Computed values

Mg2GaAl3O8 (R3m), (10-10) biaxial strain, ε = -1.2% by PBEsol => calculated band gap 3.6 eV
YSc2SnC (P4/mmm) by vdW-DF2 => density of states within about 0.2 eV of the Fermi level 0.557 states/eV per atom, shear modulus (Hill average) 62.12 GPa, Young's modulus (Hill average) 149.4 GPa, elastic constant C11 177.0 GPa, elastic constant C12 46.38 GPa, elastic constant C13 33.88 GPa
Al2SiO5 (Cmcm), lattice fixed to that of Al2TiO5 by LDA => hole mass (harmonic mean over directions) 1.964 m_e
C6H14N4O4S2 (P-1), pressure: 1 GPa by PET-OMat-S+D3(BJ) (machine-learned potential) => volume 9 Å³/atom [experimental value: C6H14N4O4S2 (P-1) at ambient pressure: volume = 10.37 Å³/atom (100 K, diffraction)]
Cs2TlCrF6 (Fm-3m) by PBEsol+SOC => magnetic moment 0.3 μB/atom
Cu3AuZn (C2/c) by r2SCAN => density of states within about 0.2 eV of the Fermi level 0.271 states/eV per atom
NaTiHfTe4 (Cm) by OFR2 => density of states within about 0.2 eV of the Fermi level 0.648 states/eV per atom
CoAu3C6N6 (P-31m) by HSE06 => electron effective mass 0.92 m_e
ZnSiO3 (R32) by LDA (VWN) => calculated smallest direct gap 3.671 eV
Ni4Sn3Sb (Cm) by SevenNet-0 (machine-learned potential) (remark: without LO-TO splitting) => highest zone-center phonon 209 cm-1
Cd3PbS2Te2 (Pm) by LDA => volume 28 Å³/atom
WCrSi4C6 (P3m1) by r2SCAN => volume 11 Å³/atom
AgGaGeSe4 (I-4) by r2SCAN (remark: without LO-TO splitting) => highest zone-center phonon 275 cm-1
TiZr3S4Se4 (P3m1) by optB88-vdW+SOC => density of states within about 0.4 eV of the Fermi level 0.458 states/eV per atom
LaPtSbO6 (P312), (10-10) biaxial strain, ε = -1.6% by B3LYP => calculated band gap 4.5 eV
VBr3 (C2/m), spins alternating (100) planes by r2SCAN (remark: doubtful: it includes the strain energy of another functional's geometry) => energy relative to the ferromagnetic start -17.75 meV per V atom
In2Al2NAs3 (Pmm2), under uniaxial strain of -1% in the [001] direction by GFN1-xTB (tight binding) (remark: doubtful: it relaxed to a cell whose proportions differ from the given one's by over 8%) => volume 20 Å³/atom
Cu2HgSnS4 (Ama2) by r2SCAN => volume 21 Å³/atom
MgHfPtZn (P42/mmc) by PBEsol => volume 17 Å³/atom
Na4AlGaF10 (C2/m) by r2SCAN => onset of strong absorption (10 per μm) 7.975 eV, reflectance at 589 nm 2.087 %, refractive index at 589 nm 1.338, extinction coefficient at 589 nm 0.000, refractive index at 193 nm 1.427, extinction coefficient at 193 nm 0.000
CoZr4N5 (I4/m), spins alternating (101) planes by HISS => density of states within about 0.4 eV of the Fermi level 0.170 states/eV per atom, largest spin moment on one atom 2.072 μB
HfTa2WO10 (P4), pressure: 10 GPa by SCAN (remark: doubtful) => hole mass (harmonic mean over directions) 0.558 m_e
GaB2N2P (P3m1) by MN15 => calculated smallest direct gap 3.100 eV
Y2NiPdGa (Imm2) by r2SCAN => density 7.007 g/cm³, mean distance to the nearest neighbour 2.655 Å, lattice constant a 4.271 Å, lattice constant b 8.329 Å, lattice constant c 5.498 Å, mean distance from the Ga site to its 4 nearest neighbours 2.586 Å
ZrPt2Si2 (I4/mmm) by PBEsol => lowest optical phonon at the zone centre (negative if imaginary) -57.24 cm⁻¹
NaLaPb2O6 (P4/mmm) by r2SCAN => volume 15 Å³/atom
AgNiAl2 (Pmma) by r2SCAN-L => density of states within about 0.2 eV of the Fermi level 0.317 states/eV per atom
Mg4Hg3Se3Te4 (R3m) by PET-OMAD-S (machine-learned potential) (remark: without LO-TO splitting) => highest zone-center phonon 278 cm-1
K4Ca4AsP3 (P-1) by PBEsol => volume 31 Å³/atom
LiAgSnN2 (P-4m2) by LDA => lowest optical phonon at the zone centre (negative if imaginary) 41.77 cm⁻¹
RhCu4Al5 (C2/m), (010) biaxial strain, ε = +4.5% by optB86b-vdW => calculated band gap 0.0 eV
Ir2Te (P63/mmc) by SevenNet-l3i5 (machine-learned potential) (remark: without LO-TO splitting) => highest zone-center phonon 178 cm-1